Calculated properties

The (001) surface of NaBH4 (space group P42/nmc) (8.7 Å film) was studied in HSE06 hybrid DFT, where its electron affinity equals 0.77 eV. Ba2ZrTiO6 (space group Amm2, no. 38) was studied in PBE0, where its theoretical band gap equals 4.97 eV. Measurements on Ba2ZrTiO6 (alloy, Pm-3m) find a band gap of 3.3 eV (diffuse reflectance). As_Si (next to 1 Pd, 5 Pt and 2 Si) in Pt3PdGeSi3 (space group Pm, no. 6) (site fraction 1/12) was studied in DFT (PBEsol), where its substitution energy equals 1.02 eV. Within PET-OMAD-S+D3(BJ) (machine-learned potential), the (010) surface of Si2N2O (space group Cmc21) (8.3 Å film) is found to have a surface energy of 2.40 J/m². Within HSE06 hybrid DFT, a (100) thin film of HfTiO4 (hafnium titanate) (around 8 angstroms thick, outermost oxygen swapped out for sulfur) is found to have an electron affinity of 3.91 eV. The (001) surface of moganite (SiO2) (space group C2/c) (10.3 Å film) was studied in AM05, where its theoretical band gap equals 1.94 eV. Experiment gives bulk SiO2 (phase not stated) a band gap of 9.0 eV (300 K). Within DFT (PBE), MgCdSe2(110) surface (space group I-42d, no. 122) (film thickness 17.0 Å) (remark: doubtful: it includes the strain energy of another functional's geometry) is found to have a surface energy of 0.40 J/m². Within DFT (PBEsol), O_i (q = 0) in MgCrO4 (magnesium chromate) (space group Cmcm, no. 63) (supercell size: 36 atoms) is found to have a largest shift of a host atom of 0.360 Å. Within DFT (PBEsol), InGaAl2O6 (space group Cm, no. 8) is found to have a mean electron mass of 0.28 electron masses. Within revPBE, Cl_S (6-fold site) in Nb3S4 (space group P63/m, no. 176) (site fraction 1/16) (remark: doubtful) is found to have a density of states within about 0.4 eV of the Fermi level of 0.328 states/eV per atom. Pb3S2Se (space group I4/mmm, no. 139) was studied in PET-OMat-S (machine-learned potential), where its volume equals 28.1 Å³ per atom. Within r²SCAN+D3(BJ), an atomically thin sheet of MgH4ZnO4 (space group P2/m, no. 10) (2-layer slab) is found to have a theoretical band gap of 3.27 eV. Na4Cl3F (space group Pm-3m) was studied in DFT (PBE), where its density equals 2.148 g/cm³, its mean distance to the nearest neighbour equals 2.759 Å, its lattice constant a equals 5.518 Å, its mean distance from F to its 6 nearest neighbours equals 2.759 Å and its mean distance from Cl to its 6 nearest neighbours equals 2.759 Å. An atomically thin sheet of TiPtSe3Te was studied in DFT (PBEsol), where its density of states within about 0.4 eV of the Fermi level equals 0.238 states/eV per atom. Within HSE06 hybrid DFT, Tl2ClBr(11-20) surface (space group R-3m, no. 166) (film thickness 6.8 Å) is found to have a theoretical smallest direct gap of 2.678 eV. Within PET-MAD-S 1.6 (machine-learned potential), AgCuPdSn (space group Pmn21, no. 31) is found to have a shear modulus (Hill average) of 24.15 GPa, a Young's modulus (Hill average) of 67.36 GPa, a Poisson's ratio (Hill average) of 0.395, a longitudinal speed of sound in a polycrystal of 3.695 km/s, a transverse speed of sound in a polycrystal of 1.542 km/s and an elastic Debye temperature of 205.2 K.